Relaxed structures from a DFT study of Si on O's site in BaTiO3 (R3m)

They can include metastable forms and reference structures, such as a clean host or a free molecule. Learned potentials proposed many of the starting structures, and made any amorphous part.

A periodic cell (12 Ba, 35 O, 1 Si and 12 Ti atoms), relaxed in DD-RSH-CAM with forces of up to 0.24 eV/Å left:
60
Lattice="-5.6797 6.5584 -4.6628 2.8399 8.198 4.6628 5.6797 6.5584 -4.6628" pbc="T T T"
Ba 0.003 9.805 -6.954
O -2.793 9.805 -6.856
O 2.781 9.799 -6.896
O -1.377 12.394 -6.86
O 1.321 12.462 -6.88
Ti -2.802 8.224 -5.835
Ti -0.055 12.941 -5.7
O 4.349 9.015 -4.813
Ba -2.805 11.472 -4.656
Ba 2.777 11.461 -4.667
Ba 2.834 21.269 -4.67
O 2.87 6.523 -4.569
O -4.105 8.921 -4.581
O -1.377 9.022 -4.568
O 1.406 9.03 -4.557
O -0.013 11.511 -4.629
O 4.232 13.927 -4.565
O -1.412 13.962 -4.554
O -2.816 6.486 -4.546
O 1.443 13.966 -4.547
O 2.864 16.321 -4.532
Ba 0.13 16.36 -4.378
Ti 2.867 14.742 -3.576
Ti 0.033 9.744 -3.399
Ba 5.731 13.164 -2.365
O 1.362 5.799 -2.255
Ba 2.7 8.069 -2.339
Ba -2.867 8.225 -2.305
O -0.056 8.192 -2.264
O 5.292 8.858 -2.252
O 1.248 10.63 -2.269
O -4.096 10.749 -2.286
Ba -0.007 13.127 -2.284
O -1.42 5.753 -2.237
Si 4.46 10.365 -2.167
O -1.441 10.686 -2.249
O 2.892 12.967 -2.24
O -2.803 13.126 -2.206
O 1.461 15.545 -2.198
O -1.341 15.605 -2.207
O 4.298 15.555 -2.239
Ti -0.047 6.465 -1.273
Ti -2.852 11.501 -1.289
Ti 5.681 16.404 -1.289
Ti 2.734 11.508 -1.121
O 0.072 4.935 -0.113
Ba -0.036 9.822 0.008
Ba 2.848 14.777 -0.02
O 1.494 7.4 0.104
O -1.398 12.339 0.145
O 1.333 12.281 0.139
O 7.066 12.312 0.104
O 2.798 9.795 0.152
O 4.265 12.398 0.216
Ti 0.043 3.264 0.698
Ti 2.83 8.207 1.078
Ti -0.031 13.127 1.078
Ti 5.664 13.126 1.054
Ba 2.852 11.445 2.225
O 1.369 9.018 2.395

A periodic cell (12 Ba, 35 O, 1 Si and 12 Ti atoms), relaxed in DD-RSH-CAM:
60
Lattice="-5.6797 6.5584 -4.6628 2.8399 8.198 4.6628 5.6797 6.5584 -4.6628" pbc="T T T"
Ba 0.001 9.806 -6.962
O -2.794 9.808 -6.859
O 2.774 9.796 -6.893
O -1.38 12.397 -6.864
O 1.33 12.456 -6.88
Ti -2.798 8.223 -5.834
Ti -0.048 12.946 -5.709
O 4.338 9.017 -4.814
Ba -2.801 11.468 -4.656
Ba 2.776 11.465 -4.66
Ba 2.833 21.27 -4.669
O 2.867 6.525 -4.565
O -4.098 8.925 -4.586
O -1.382 9.019 -4.575
O 1.393 9.021 -4.56
O -0.019 11.514 -4.636
O 4.235 13.926 -4.565
O -1.41 13.968 -4.562
O 1.44 13.963 -4.554
O 1.391 18.875 -4.551
O -2.826 6.498 -4.543
O 2.863 16.316 -4.527
Ba 0.145 16.355 -4.362
Ti 2.869 14.723 -3.563
Ti 0.044 9.732 -3.417
Ba 5.734 13.158 -2.362
O 1.358 5.8 -2.259
Ba 2.704 8.058 -2.326
Ba -2.873 8.233 -2.306
O -0.055 8.194 -2.271
O 5.332 8.818 -2.266
O 1.251 10.617 -2.302
O -4.098 10.756 -2.275
O 2.876 13.006 -2.255
Ba -0.012 13.124 -2.283
O -1.425 5.766 -2.227
Si 4.516 10.325 -2.153
O -1.446 10.695 -2.235
O -2.803 13.132 -2.208
O 1.454 15.547 -2.195
O -1.344 15.607 -2.209
O 4.295 15.551 -2.24
Ti -0.053 6.472 -1.271
Ti -2.844 11.502 -1.282
Ti 5.678 16.396 -1.297
Ti 2.721 11.531 -1.087
O 0.071 4.938 -0.115
Ba -0.043 9.826 0.005
Ba 2.841 14.769 -0.022
O 1.493 7.398 0.104
O 2.782 9.798 0.167
O -1.411 12.347 0.15
O 1.309 12.307 0.161
O 4.286 12.384 0.2
Ti 0.05 3.257 0.669
Ti 2.832 8.2 1.079
Ti -0.046 13.14 1.088
Ti 5.679 13.124 1.055
Ba 2.854 11.454 2.218
O 1.367 9.016 2.397

A periodic cell (12 Ba, 35 O, 1 Si and 12 Ti atoms, charge -1, net moment 1 μB), relaxed in DD-RSH-CAM with forces of up to 0.12 eV/Å left:
60
Lattice="-5.6797 6.5584 -4.6628 2.8399 8.198 4.6628 5.6797 6.5584 -4.6628" pbc="T T T"
Ba -0.026 9.836 -6.98
O 0.137 14.567 -6.978
O -2.826 9.81 -6.924
O 2.842 9.774 -6.873
O 1.453 12.234 -6.927
O -1.355 12.284 -6.895
Ti 2.773 8.26 -5.852
Ti -0.065 13.164 -5.913
O 4.396 8.987 -4.677
Ba -2.801 11.499 -4.683
Ba 2.788 11.516 -4.723
O -2.843 6.513 -4.578
O 2.877 6.497 -4.556
Ba -0.023 6.63 -4.638
O -4.074 8.973 -4.635
O 1.5 9.018 -4.561
O -1.405 13.956 -4.642
O 1.449 13.955 -4.555
O 2.838 16.357 -4.558
O -1.311 9.038 -4.549
O 0.025 11.412 -4.543
O 4.192 13.936 -4.478
Ba 0.075 16.323 -4.514
Ti 5.778 9.802 -3.772
Ti -0.068 9.895 -3.509
Ti 2.79 14.721 -3.537
Ba -0.118 13.16 -2.356
O 1.422 5.774 -2.275
Ba 2.77 8.106 -2.331
Ba -2.807 8.177 -2.314
O -4.124 10.624 -2.298
O -1.402 10.638 -2.262
Ba 5.71 13.247 -2.347
O -1.371 5.788 -2.207
O 0.027 8.152 -2.194
Si 4.308 10.642 -2.203
O 1.34 10.741 -2.19
O -2.831 13.029 -2.217
O 2.657 13.241 -2.178
O -1.367 15.59 -2.246
O 1.411 15.636 -2.222
O 4.312 15.612 -2.192
Ti 0.027 6.49 -1.264
Ti -2.923 11.447 -1.254
Ti -0.037 16.405 -1.245
Ti 2.523 11.667 -1.15
O 0.153 4.873 -0.089
Ba -0.088 9.814 0.031
O 7.061 12.26 0.041
Ba 8.483 14.72 -0.016
O 1.46 7.377 0.105
O -1.386 12.309 0.113
O 2.715 9.799 0.196
O 1.358 12.341 0.214
O 4.249 12.387 0.155
Ti 2.733 8.277 1.103
Ti 5.632 13.088 1.055
Ti -0.124 13.169 1.113
Ba 2.809 11.476 2.294
O 1.434 8.983 2.407

A periodic cell (12 Ba, 35 O, 1 Si and 12 Ti atoms, charge -2), relaxed in DD-RSH-CAM with forces of up to 0.17 eV/Å left:
60
Lattice="-5.6797 6.5584 -4.6628 2.8399 8.198 4.6628 5.6797 6.5584 -4.6628" pbc="T T T"
Ba -0.02 9.827 -6.97
O 0.124 14.593 -6.994
O -2.815 9.827 -6.924
O 2.841 9.783 -6.882
O -1.359 12.302 -6.891
O 1.428 12.26 -6.925
Ti -0.056 13.171 -5.94
Ti 2.81 8.254 -5.849
O 4.392 8.943 -4.73
O -4.086 8.962 -4.659
Ba -2.806 11.5 -4.671
Ba 2.772 11.5 -4.72
O -2.838 6.512 -4.581
O 2.878 6.515 -4.557
Ba -0.015 6.627 -4.638
O -1.341 9.019 -4.569
O 1.496 9.02 -4.57
O -1.404 13.973 -4.637
O 1.45 13.961 -4.563
O 2.842 16.376 -4.574
O 0.008 11.413 -4.543
O 4.206 13.931 -4.493
Ba 0.069 16.351 -4.524
Ti 5.742 9.796 -3.72
Ti -0.041 9.917 -3.475
Ti 2.786 14.696 -3.507
Ba 2.752 8.121 -2.341
Ba -2.803 8.175 -2.316
O -4.092 10.612 -2.314
O -1.424 10.633 -2.266
Ba -0.097 13.158 -2.345
Ba 5.719 13.234 -2.335
O -1.355 15.595 -2.253
O -1.377 5.778 -2.206
O 1.417 5.78 -2.239
O 0.008 8.151 -2.199
O 1.259 10.712 -2.205
Si 4.301 10.65 -2.212
O -2.82 13.031 -2.212
O 2.685 13.225 -2.205
O 1.44 15.621 -2.246
O 4.324 15.604 -2.197
Ti -2.909 11.422 -1.258
Ti 0.009 6.479 -1.241
Ti -0.018 16.425 -1.199
Ti 2.576 11.603 -1.15
O 0.128 4.883 -0.067
Ba -0.088 9.809 0.036
O 7.039 12.273 0.047
Ba 8.488 14.714 -0.031
O 1.473 7.391 0.113
O -1.384 12.312 0.119
O 2.724 9.818 0.176
O 1.335 12.342 0.199
O 4.223 12.432 0.213
Ti 2.758 8.283 1.092
Ti -0.109 13.147 1.105
Ti 5.629 13.091 1.071
Ba 2.816 11.477 2.312
O 1.441 8.987 2.386

A periodic cell (12 Ba, 36 O and 12 Ti atoms), relaxed in HSE06 with forces of up to 0.13 eV/Å left:
60
Lattice="-5.6797 6.5584 -4.6628 2.8399 8.198 4.6628 5.6797 6.5584 -4.6628" pbc="T T T"
Ba -0.007 9.852 -7.005
O -2.839 9.798 -6.877
O 2.853 9.757 -6.87
O -1.376 12.301 -6.886
O 1.446 12.271 -6.925
O 0.01 14.705 -6.888
O 1.456 17.229 -6.878
Ti -0.091 13.16 -5.879
Ba 5.666 6.56 -4.652
Ba 2.828 11.481 -4.678
O -2.839 6.519 -4.558
O 1.417 9.007 -4.573
O 4.299 9.027 -4.552
O -1.378 13.901 -4.611
O 1.473 13.947 -4.555
O 1.386 18.868 -4.558
O 2.85 6.509 -4.548
O -1.376 9.027 -4.543
O 0.019 11.402 -4.548
O 4.233 13.957 -4.544
O 2.844 16.35 -4.544
Ti -0.018 9.828 -3.601
Ti 5.669 9.839 -3.613
Ti 2.832 14.752 -3.616
Ba -2.859 8.183 -2.339
Ba 2.83 8.207 -2.328
Ba -0.017 13.114 -2.336
Ba 5.663 13.103 -2.339
O -1.37 5.761 -2.213
O 1.391 5.762 -2.212
O 0.01 8.16 -2.214
O -1.447 10.657 -2.234
O 1.449 10.667 -2.22
O 4.216 10.676 -2.207
O -2.826 13.06 -2.223
O 2.833 13.078 -2.219
O -1.375 15.585 -2.226
O 1.387 15.596 -2.218
O 4.315 15.581 -2.205
Ti -0.001 6.559 -1.281
Ti -2.84 11.47 -1.284
Ti 2.8 11.497 -1.269
Ti -0.011 16.392 -1.288
Ti 5.623 16.41 -1.234
Ba 2.828 4.921 -0.007
Ba 5.659 9.836 -0.013
Ba -0.017 9.858 -0.003
Ba 2.824 14.738 -0.005
O 1.386 2.48 0.112
O -0.004 4.88 0.118
O 1.474 7.388 0.119
O 2.846 9.77 0.123
O -1.39 12.303 0.103
O 1.397 12.299 0.108
O 4.296 12.316 0.119
Ti 5.678 13.106 1.046
Ti 2.747 8.242 1.124
Ti -0.068 13.156 1.084
Ba 2.822 11.49 2.316
O 1.443 8.99 2.402

A periodic cell (12 Ba, 36 O and 12 Ti atoms), relaxed in DD-RSH-CAM with forces of up to 0.19 eV/Å left:
60
Lattice="-5.6797 6.5584 -4.6628 2.8399 8.198 4.6628 5.6797 6.5584 -4.6628" pbc="T T T"
Ba -0.016 9.853 -7.001
O 2.849 9.748 -6.862
O -2.84 9.789 -6.872
O -1.369 12.308 -6.877
O 1.443 12.27 -6.925
O 0.009 14.699 -6.884
O 1.458 17.23 -6.868
Ti -0.092 13.166 -5.88
Ba 2.826 11.483 -4.681
O -2.845 6.51 -4.555
Ba 5.669 6.556 -4.649
O 1.409 9.002 -4.569
O -1.372 13.899 -4.612
O 1.473 13.949 -4.553
O 2.855 6.514 -4.538
O -1.364 9.026 -4.538
O 4.306 9.026 -4.54
O 0.017 11.4 -4.544
O 4.226 13.962 -4.531
O 2.837 16.347 -4.534
Ti -0.014 9.83 -3.601
Ti 5.672 9.835 -3.611
Ti 2.827 14.752 -3.615
Ba -2.854 8.187 -2.339
Ba 2.824 8.21 -2.314
Ba -0.008 13.117 -2.338
Ba 5.663 13.099 -2.33
O -1.37 5.761 -2.21
O 1.38 5.765 -2.197
O 0.008 8.155 -2.21
O -1.458 10.671 -2.222
O 1.452 10.671 -2.212
O 4.212 10.677 -2.201
O -2.824 13.055 -2.215
O 2.833 13.072 -2.211
O -1.37 15.583 -2.218
O 1.384 15.597 -2.213
O 4.316 15.588 -2.197
Ti -0.012 6.557 -1.278
Ti -2.851 11.472 -1.281
Ti 2.8 11.494 -1.272
Ti -0.007 16.388 -1.287
Ti 5.627 16.407 -1.236
Ba 2.834 4.916 -0.004
Ba 5.657 9.832 -0.011
Ba -0.02 9.858 -0.006
Ba 2.817 14.732 -0.001
O 1.38 2.479 0.118
O -0.001 4.869 0.125
O 1.472 7.388 0.13
O 2.846 9.759 0.13
O -1.39 12.307 0.108
O 1.39 12.302 0.111
O 4.301 12.316 0.129
O 7.054 12.316 0.12
Ti 2.744 8.237 1.131
Ti 5.675 13.116 1.058
Ti -0.076 13.153 1.081
Ba 2.819 11.484 2.316
O 1.442 8.986 2.41

A periodic cell (12 Ba, 35 O, 1 Si and 12 Ti atoms, charge +5, atomic moments summing to 0.8 μB), relaxed in r2SCAN with forces of up to 0.13 eV/Å left:
60
Lattice="-5.6797 6.5584 -4.6628 2.8399 8.198 4.6628 5.6797 6.5584 -4.6628" pbc="T T T"
Ba 0.046 9.86 -6.965
O -1.355 12.298 -6.969
O -2.756 9.723 -6.908
O 2.813 9.81 -6.908
O 1.427 12.3 -6.91
O 0.076 14.743 -6.905
Ti 0.096 13.206 -5.857
Ba -5.604 6.605 -4.662
Ba -2.754 11.482 -4.706
Ba 2.848 11.495 -4.676
O 1.467 18.832 -4.689
O -2.846 6.521 -4.572
O 2.926 6.506 -4.61
O -1.412 8.931 -4.636
O -4.206 9.026 -4.574
O 1.401 8.985 -4.614
O 4.261 9.052 -4.583
O -0.011 11.394 -4.595
O -1.388 13.948 -4.623
O 1.459 13.878 -4.56
O 2.815 16.362 -4.603
O 4.225 13.928 -4.546
Ba 0.147 16.279 -4.459
Ti 5.698 9.771 -3.769
Ti 0.007 9.77 -3.668
Ti 2.897 14.824 -3.584
Ti 3.067 5.036 -3.518
Ti -2.796 5.093 -3.374
Ba 5.997 13.446 -2.519
Ba 0.007 13.121 -2.353
O -1.429 5.712 -2.269
O 1.469 5.723 -2.332
O -0.02 8.102 -2.292
Ba -2.761 8.197 -2.306
Ba 2.875 8.156 -2.343
O 1.226 10.514 -2.333
O -1.651 10.647 -2.27
O -2.795 13.123 -2.314
O -1.406 15.537 -2.332
O 4.283 15.536 -2.283
O 1.469 15.451 -2.223
O 5.288 10.844 -2.143
O 3.112 12.66 -2.144
Si 4.228 11.744 -1.405
Ti 5.704 16.458 -1.28
Ti 0.168 6.568 -1.245
Ti 0.147 16.401 -1.18
Ti -2.629 11.641 -1.034
Ti 2.09 11.165 -0.936
O 1.458 7.365 -0.054
O 0.075 4.853 0.018
Ba -0.168 9.704 0.041
O 2.806 9.772 0.023
O -1.382 12.292 0.047
Ba 2.917 14.715 0.014
O 4.462 12.254 0.072
O 1.319 12.335 0.165
Ti 3.033 8.178 1.183
Ba 2.937 11.492 2.314
O 1.453 9.135 2.385
